Simulation summary

La5Rh3 in I-4 by r2SCAN => average volume per atom 29 Å³/atom
Pt2AlO6 in P42/mnm by r2SCAN => average volume per atom 10 Å³/atom
IrV3O9 in C2/c by r2SCAN+U => average volume per atom 15 Å³/atom
K7GeO4(PO4) in P21 by HSE06 => average volume per atom 18 Å³/atom
Cs2Ag in P21/m by r2SCAN => average volume per atom 66 Å³/atom
Ba5BiC6H6TeIF10 in P3 by rev-vdW-DF2 => average volume per atom 17 Å³/atom
LaAlN2 in P212121 by r2SCAN => average volume per atom 15 Å³/atom
Sc2Si2O7 in P43212 by r2SCAN+rVV10 => average volume per atom 11 Å³/atom [experiment: Sc2Si2O7 (C2/m): volume = 11.47 Å³/atom (diffraction)]
Cs3AlSb2 in P21/c by r2SCAN+rVV10 => average volume per atom 45 Å³/atom
LiTlGaSbO6 in R3 by r2SCAN+rVV10 => average volume per atom 11 Å³/atom
Tl2CaS2 in R-3m by rev-vdW-DF2 => average volume per atom 28 Å³/atom
BaC2O5 in Pna21 by HSE06 => average volume per atom 15 Å³/atom